Computed values

Crystal	Symmetry	Case	Functional	Remark	Result	observed
BiSb3Se2Te4	Pm	-	TASK	-	directionally averaged hole effective mass (harmonic mean) 0.580 m0	-
cesium tin lead bromide Cs4Sn3PbBr12	Im-3m	-	DFT (r2SCAN)	-	directionally averaged hole effective mass (harmonic mean) 0.087 m0	-
Al6As2PSb3	P31m	-	DFT (r2SCAN)	-	directionally averaged hole effective mass (harmonic mean) 0.273 m0; Hill-averaged shear modulus G_H 37.43 GPa; VRH Young's modulus 94.20 GPa; highest Gamma-point phonon wavenumber of the calculated cell 402.9 cm-1; mixing energy relative to Al2AsSb and Al2PSb in the P3m1 structure -0.989 meV per atom	-
Na2LaLuO4	I-4m2	-	RPBE	-	directionally averaged hole effective mass (harmonic mean) 1.148 m0; Hill-averaged shear modulus G_H 46.38 GPa; VRH Young's modulus 118.2 GPa; highest Gamma-point phonon wavenumber of the calculated cell 426.2 cm-1; ν (Hill average) 0.275; polycrystalline longitudinal sound velocity 5.076 km s⁻¹	-
In2SeS	R3m	-	DFT (LDA)	-	directionally averaged hole effective mass (harmonic mean) 0.149 m0	-
Ag10P2S8ICl3	Cm	-	DFT (r2SCAN)	doubtful	directionally averaged hole effective mass (harmonic mean) 1.415 m0	-
Zn2Hg2Cd3MgTe8	C2	-	DFT-PBE	-	directionally averaged hole effective mass (harmonic mean) 0.123 m0; mixing energy relative to Cd2HgZnTe4 and Mg2HgZnTe4 in the I-4 structure 0.316 meV per atom	-
rhombohedral moly disulfide	-	-	PBE+D3(BJ)	-	directionally averaged hole effective mass (harmonic mean) 0.682 m0	MoS2 (2H, P63/mmc): hole mass 0.8 m_e (in the basal plane, 20 K, ARPES)
Pb3BaS2O10	Cm	-	PW91	-	directionally averaged hole effective mass (harmonic mean) 2.671 m0; mixing energy relative to Pb2SO5 and Ba2SO5 in the C2/m structure -25.76 meV per atom	-
MoW2TeS3Se2	-	ultrathin sheet	DFT-PBEsol	-	directionally averaged hole effective mass (harmonic mean) 0.545 m0; E_mix (reference: W2MoS4Se2 and W2MoTe4Se2 sheets of the same type) 3.469 meV per atom	-
Ba2SrSc2S6	I4mm	-	DFT-PBE	-	directionally averaged hole effective mass (harmonic mean) 0.612 m0	-
GeSb2Se4	R3m	-	DFT (LDA)	doubtful: the gap is so narrow that the bands may be inverted	directionally averaged hole effective mass (harmonic mean) 0.116 m0	-
GaAl4P5	I-4	-	DFT-PBE	-	directionally averaged hole effective mass (harmonic mean) 0.326 m0	-
Mo4S6TeSe	-	sheet	DFT (r2SCAN)	doubtful	directionally averaged hole effective mass (harmonic mean) 3.308 m0	-
2H-WSSe	P63mc	sheet, 1 layer	PBE+D3(BJ)	-	directionally averaged hole effective mass (harmonic mean) 0.469 m0	-
scandium indium aluminum nitride Sc3InAlN5	Imm2	-	vdW-DF	-	directionally averaged hole effective mass (harmonic mean) 0.483 m0	-
Na4Ag3AuTe2Se2	Fmm2	-	DFT (r2SCAN)	-	directionally averaged hole effective mass (harmonic mean) 0.187 m0	-
ScBi2SbSe2Te4	Pm	-	MS2	-	directionally averaged hole effective mass (harmonic mean) 0.188 m0	-
Y2ScAl3N6	Pmmm	-	DFT-PBE	-	directionally averaged hole effective mass (harmonic mean) 0.278 m0; highest Gamma-point phonon wavenumber of the calculated cell 695.6 cm-1	-
Cu2InAlO4	P-3m1	-	DFT-PBEsol	doubtful	directionally averaged hole effective mass (harmonic mean) 3.206 m0	-
ZrSSe	C2/m	-	rev-vdW-DF2	-	directionally averaged hole effective mass (harmonic mean) 0.368 m0	-
ordered W0.5Mo0.5Se2	C2/m	ultrathin sheet, 2L	PBE+D3(BJ)	-	directionally averaged hole effective mass (harmonic mean) 1.256 m0	-
Sb4SSe3Te2	Cm	ultrathin sheet, 2L	r2SCAN+rVV10	doubtful	directionally averaged hole effective mass (harmonic mean) 0.536 m0	-
yttrium tantalum niobium oxide Y2TaNbO8	C2	-	DFT (r2SCAN)	-	directionally averaged hole effective mass (harmonic mean) 1.818 m0; mixing energy relative to YTaO4 and YNbO4 in the C2/c structure 0.305 meV per atom	-